Computed values

We ran PBEsol on tetragonal BeZn4STe4 (#82) (remark: without LO-TO splitting) and found that its top optical phonon is 454 cm⁻¹.
When tetragonal MnZnSi (#129) is calculated with LDA (remark: not the ground state), the net moment is 0.5 μB per atom.
We ran r2SCAN on monoclinic InAu2Sb (#6) (under uniaxial strain of +1.5% in the [010] direction, other dimensions fixed) and found that its lowest optical phonon at the zone centre (negative if imaginary) is 25.73 cm⁻¹.
We ran r2SCAN on rhombohedral BeCu4S4Te (#160) and found that its energy of formation is -0.4 eV per atom.
When rhombohedral Zr2Pt3In2 (#166) is calculated with PBEsol, the lowest optical phonon at the zone centre (negative if imaginary) is 41.31 cm⁻¹.
When tetragonal ordered CdS0.75Te0.25 (#115) is calculated with PBEsol, the energy of formation is -0.6 eV per atom.
When β-HfMo2O8 (#15) (under biaxial strain of +2% in the (001) plane) is calculated with PBEsol, the lowest optical phonon at the zone centre (negative if imaginary) is 66.66 cm⁻¹.
When tetradymite-type Sb2SeTe2 (#166) (under an applied pressure of 4 GPa) is calculated with MACE-MPA-0+D3(BJ) (machine-learned potential), the volume is 27 Å³ per atom. As measured, Sb2SeTe2 (R-3m) at ambient pressure has a volume of 30.32 Å³/atom (302 K, diffraction).
When MgPb3SnS5 (R3m) is calculated with r2SCAN, the calculated smallest direct gap is 0.626 eV.
When monoclinic CsHTe (#11) is calculated with PBEsol (remark: without LO-TO splitting), the top optical phonon is 2001 cm⁻¹.
When trigonal Hf2PtS6 (#164) is calculated with r2SCAN+D3(BJ) (remark: without LO-TO splitting), the top optical phonon is 341 cm⁻¹.
When CuMoO4-III (#2) (under biaxial strain of -4.5% in the (010) plane) is calculated with r2SCAN (remark: not the ground state), the strain normal to the (010) plane is 4.217 %.
We ran PET-MAD-S 1.6 (machine-learned potential) on tetragonal BaGaSiF (#129) and found that its volume is 22 Å³ per atom.
When WMo3Ru4 (P-6m2) is calculated with MACE-MPA-0 (machine-learned potential), the energy of formation is 0.1 eV per atom.
We ran r2SCAN on monoclinic ordered Ga0.5Al1.5NAs (#8) and found that its lowest optical phonon at the zone centre (negative if imaginary) is 70.77 cm⁻¹.
When ZrCoZn (Cmcm) (-1.6% uniaxial strain along [001]) is calculated with HISS, the calculated band gap is 0.0 eV.